First-principles data

Calculations on a sheet of BiSb3Se2Te4 (Cm) (1 layer) with RPBE+D3 yield a conduction band minimum below the vacuum level of 3.90 eV.

With GGA-PBEsol, we obtain for the (001) surface of Ni₃Fe₂Mn (P2/m, #10) (12.2-Å-thick slab) a density of states N(E) averaged over approximately EF ± 0.2 eV of 1.049 states/eV per atom, a near-EF spin polarization of -11.85 % and a highest spin moment of any atom of 2.827 μ_B.

Calculations on the (0001) surface of hcp Ni (P63/mmc) (18.1 Å film) with r²SCAN (remark: doubtful: it includes the strain energy of another functional's geometry) yield a surface energy γ of 2.02 J/m². In the lab, Ni (fcc, Fm-3m) shows a mean surface energy of 2.27 J/m² (best value, extrapolated to 0 K).

With GGA-PBEsol, we obtain for the (110) surface of anatase-type ZrO2 (I41/amd) (5.7 Å film) an ionisation energy of 6.71 eV.

Calculations on ZnAu (R3̄m, #166) with GGA-PBEsol yield a V/N of 15.3 Å³/atom. In the lab, ZnAu (Pm-3m) shows a volume of 16.23 Å³/atom (diffraction).

Calculations on a nanosheet of Sn₄Te₅SSe₂ with GGA-PBE (remark: doubtful: it includes the strain energy of another functional's geometry) yield an alloy formation energy referenced to the corresponding Sn₂S₃Se and Sn₂Te₃Se sheets of 12.29 meV/atom.

Calculations on the (110) surface of dreyerite (bismuth vanadate) (10.3-Å-thick slab) with HSE06 yield a conduction band minimum below the vacuum level of 4.77 eV.

With MACE-MPA-0 (machine-learned potential), we obtain for AlCo₈Nb₂Ta (Cm, #8) a V/N of 12.4 Å³/atom.

Calculations on Nb(W) in tungsten (W) (Im3̄m, #229) (6.25% Nb doping) with GGA-PBEsol yield a lattice parameter a of 3.162 Å, an average nearest-neighbor distance at the 8-coordinate dopant site of 2.747 Å and a volume change per atom of 0.679 %.

With mBJ, we obtain for Hg(Ga) in ordered Ga₀.₅Al₁.₅O₃ (R3, #146) (1 out of 4) a total magnetization of the cell of 1 μ_B and a highest spin moment of any atom of 0.155 μ_B.

Calculations on the (100) surface of FeB-type TiSi (Pnma) (6.5 Å film) with GGA-PBE yield a calculated electronic band gap of 0.00 eV. As measured, bulk TiSi (Pnma) has a band gap of 0 eV (metallic, no gap).

Calculations on a sheet of Ge4Se3S with GGA-PBE yield a maximum zone-centre vibrational frequency of the computational cell of 292.4 cm^-1 and an alloy formation energy referenced to the corresponding GeSe and GeS sheets of 3.513 meV/atom.

With HSE06@PBE, we obtain for Al₃Ga₂NP₄ (Cm, #8) a calculated electronic band gap of 1.86 eV.

With r2SCAN+D4, we obtain for HgCd₃S₃Se (P3m1, #156) (remark: doubtful: it includes the strain energy of another functional's geometry) an enthalpy of formation of -0.65 eV per atom.

Calculations on Sn2GeSi3C6 (P-62m) with rVV10 yield a harmonic mean of the directional hole effective masses of 0.572 m_e and a maximum zone-centre vibrational frequency of the computational cell of 1006 cm^-1.

Calculations on the (100) surface of Mn₂ThGe₂ (I4/mmm, #139) (8.0-Å-thick slab) with GGA-PBEsol yield a mean nearest-neighbor separation of 2.505 Å, a slab thickness between the outermost nuclei of 6.277 Å and a smallest interatomic separation of 2.340 Å.

Calculations on a neutral Se vacancy in Cu2SeTe (Pmm2) (32-atom cell) with PBE+D3(BJ) yield a density of states N(E) averaged over approximately EF ± 0.4 eV of 0.448 states/eV per atom.

With GGA-PBEsol, we obtain for the (110) surface of ordered Zn₀.₅Cd₀.₅Te (I4̄2d, #122) (6.7-Å-thick slab) an ionisation energy of 5.25 eV.

With GGA-PBEsol, we obtain for NaMgP (Cmc21) a V/N of 24.5 Å³/atom.

Calculations on I(Te) in ordered Mg₀.₇₅Zn₀.₂₅Te (P4̄3m, #215) (1 out of 16) with r²SCAN yield a lattice parameter a of 6.406 Å, an average nearest-neighbor distance at the 4-coordinate dopant site of 3.102 Å and a volume change per atom of 1.471 %.

Calculations on a (010) thin film of WGeSi (thickness ≈ 8 Å, indexed as {001} in the underlying tetragonal cell, Pt substituted for the outermost Ge) with GGA-PBE yield a work function of 4.73 eV.

With PET-OMat-S (machine-learned potential), we obtain for neutral V(Sn) in SnGe₂SeTe₂ (P3m1, #156) (24-atom simulation cell, with respect to the elemental phases) a ΔEf of 0.82 eV.

With PET-MAD-S 1.6 (machine-learned potential), we obtain for Pb(Ga) in α2-GaTi₃ (1 out of 6) a substitutional energy of 1.24 eV.

With PBE+D3(BJ), we obtain for a nanosheet of silicon disulfide (SiS₂) (P4₂/nmc, #137) (1L nanosheet) a conduction band minimum below the vacuum level of 3.80 eV.